Calculated properties

At the GGA-PBEsol level, BaLa3 [R-3m] (remark: without LO-TO splitting) shows a top zone-centre optical mode of 91 1/cm. According to HSE, lithium fluorosilicate [P321, no. 150] has an electron band mass of 0.65 mₑ. At the SevenNet-0+D3(BJ) (machine-learned potential) level, Ga₂Al₂NP₃ [R3m, no. 160] shows a softest optical mode frequency at q = 0 (negative if unstable) of 68.26 1/cm. According to GGA-PBEsol, PtTe [P63/mmc] has a density of electronic states g(E) within roughly 0.4 eV on either side of the Fermi level of 0.539 states/eV per atom. According to r²SCAN+D3(BJ), a 2D sheet of WMoS₂Se₂ [P2/m, no. 10] (3 layers) (remark: doubtful) has a VBM depth below vacuum of 5.50 eV. According to r²SCAN, Hf incorporated on the Sc sublattice (site 2 of 2) in Y₂Sc₄InN₇ [R3̄m, no. 166] (1 in 12) (remark: doubtful) has a c-axis length of 55.91 angstrom. At the HSE level, Cd incorporated on the Zn sublattice in wurtzstannite copper zinc silicon selenide (1 in 4) (remark: doubtful: it includes the strain energy of another functional's geometry) shows an energy of substitution of 0.20 eV. According to r²SCAN, a (010) slab of AgCuSnTe₃ [P2₁/m, no. 11] (6.4 Å film) (remark: doubtful: it includes the strain energy of another functional's geometry) has an E_surf of 0.31 J m⁻². At the AM05 level, CaNi₄Sn₂ [I4/mcm, no. 140] shows a density of electronic states g(E) within roughly 0.4 eV on either side of the Fermi level of 0.712 states/eV per atom. At the rev-vdW-DF2 level, a sheet of FePbO3 [R-3] (1 layer) shows a magnetic moment per atom of 0.40 μ_B/atom. At the LDA level, a (110) slab of Mg₄In₃Ga [P4/mmm, no. 123] (11.3 Å film) (remark: doubtful: it includes the strain energy of another functional's geometry) shows an E_surf of 0.74 J m⁻². According to ωB97X, gallium antimonide has a calculated width of the largest electronic gap close to EF of 4.500 eV and a calculated ε(lowest unoccupied) − ε(highest occupied) of 4.500 eV. Experimentally, it has a band gap of 0.7 eV (zincblende, 300 K). According to r²SCAN, Fe incorporated on the Os sublattice in potassium hexabromoosmate(IV) [I4/m, no. 87] (1 in 4) has a lattice parameter a of 7.250 angstrom, a c-axis length of 10.68 angstrom, an avg. dopant–NN distance (6 neighbors) of 2.556 angstrom and a volume change per atom of 0.908 %. At the r²SCANh level, Ge incorporated on the Sb sublattice in Sr₄PSbI₂ [P2/m, no. 10] (1 in 4) shows a calculated width of the largest electronic gap close to EF of 1.152 eV, a calculated ε(lowest unoccupied) − ε(highest occupied) of 1.152 eV, a total spin magnetic moment of the cell of 1 μ_B and a maximum local spin moment of 0.275 μ_B. At the OFR2 level, Zr₂Mo₃Si₄ [P2₁/c, no. 14] (remark: doubtful: it includes the strain energy of another functional's geometry) shows a ΔEf of -0.69 eV atom⁻¹. According to r²SCAN+D3(BJ)-ATM, C incorporated on the N sublattice (site 6 of 8) in Sc₄GaAl₃N₈ [Cm, no. 8] (1 in 24) (remark: doubtful) has a calculated width of the largest electronic gap close to EF of 1.403 eV.